DFT results

Crystal, Space group, System, Functional, Remark, Result, lab value
tungsten(IV) selenide (WSe2), -, "Nb-on-W substitution in a sheet, 11.1% Nb doping", DFT-LDA, -, work function Φ 5.63 eV, -
chalcopyrite silver gallium diselenide, -, "(110) slab, 8.6-Å-thick slab", PW91, -, EA 4.44 eV, -
GeHg2O4, #70, "two-dimensional structure, 1 ML", optB88-vdW, -, IP 6.72 eV, -
ordered Ga0.2Al0.8As, #8, "neutral interstitial Al, 30-atom supercell, elemental reference states", MACE-MPA-0 (machine-learned potential), -, E_form 2.02 eV, -
CdNa2Pb, #216, "(110) slab, 10.6-Å-thick slab", GGA-PBEsol, -, work function Φ 3.05 eV, -
B2Ir2Zn, #139, "(101) slab, 8.7-Å-thick slab", PET-OMat-S (machine-learned potential), -, surface energy per unit area 1.85 J m-2, -
Au2Cu3, #12, "(001) slab, 5.6-Å-thick slab", GGA-PBEsol, -, density of states within about 0.2 eV of the Fermi energy 0.371 states/eV per atom, -
CaCuO2, #123, -, GGA-PBE, -, a 3.881 Å; length of lattice vector c 3.212 Å, "a = 3.853, c = 3.177 Å (powder)"
Br4F2Mg3, #139, "(100) slab, 7.7-Å-thick slab", GGA-PBEsol, -, IP 7.37 eV, -
C54 titanium digermanide, -, "(100) slab, 5.0-Å-thick slab", PET-OMat-S (machine-learned potential), -, surface energy per unit area 1.39 J m-2, -
MgSn4Se3Te2, Cm, -, GGA-PBE, doubtful: the gap is so narrow that the bands may be inverted, direction-averaged hole mass mh (harmonic mean) 0.107 m0, -
Ru, -, "(001) film, about 10 Å thick, with Cu for the outermost Ru", DFT-LDA, -, density of states within about 0.2 eV of the Fermi energy 1.355 states/eV per atom, -
As2BrClGa4, #6, -, GGA-PBEsol, -, direction-averaged hole mass mh (harmonic mean) 0.643 m0; G_VRH 9.72 GPa; E_Hill 26.10 GPa; maximum zone-centre phonon frequency ω_max of the modelled cell 288.8 cm^-1; Ga2AsCl–Ga2AsBr mixing energy (Pmn21 endmembers as reference) 2.017 meV per atom; polycrystalline Poisson's ratio ν (Hill average) 0.343, -
HfSi8TiV2, #8, -, PET-OMat-S (machine-learned potential), -, G_VRH 85.94 GPa; E_Hill 214.5 GPa; maximum zone-centre phonon frequency ω_max of the modelled cell 447.6 cm^-1; TiVSi4–HfVSi4 mixing energy (Amm2 endmembers as reference) 10.81 meV per atom, -
Ti2Zr, #187, "(11-20) slab, 4.7-Å-thick slab", r2SCAN meta-GGA, -, density of states within about 0.2 eV of the Fermi energy 1.347 states/eV per atom, -
ordered Mg0.5Zn0.5O, #166, -, GGA-PBEsol, doubtful: it includes the strain energy of another functional's geometry, formation energy from the elements -2.07 eV per atom, -
Ag2CuAl2, -, "(001) film, about 9 Å thick ({110} on the underlying tetragonal axes), with Pt for the outermost Ag", GGA-PBEsol, -, theoretical energy gap 0.00 eV, -
NbWSe4, Pmn21, "sheet, 1 layer", PBE+D3(BJ), -, formation energy from the elements -0.47 eV per atom, -
rock salt strontium sulphide, #225, -, GGA-PBEsol, -, theoretical largest gap near EF 2.782 eV; theoretical HOMO-LUMO energy gap ΔEHL 2.782 eV, band gap = 4.1 eV
CoNbPb, #216, "(110) slab, 4.2-Å-thick slab", GGA-PBEsol, -, surface energy per unit area 1.76 J m-2, -
GaIn5Te6, -, two-dimensional structure, r2SCAN meta-GGA, -, EA 3.79 eV, -
WC-type NbN, P-6m2, "neutral N interstitial, 36-atom cell, Nb-rich", PET-OMat-S (machine-learned potential), -, E_form 6.52 eV, -
γ-cuprous iodide, #216, -, r2SCAN+D3(BJ), -, theoretical energy gap 1.75 eV, band gap = 3.1 eV (approximate value)
MoN2Si, #156, "neutral interstitial Mo, simulation box of 36 atoms", GGA-PBE, -, density of states within about 0.4 eV of the Fermi energy 0.222 states/eV per atom, -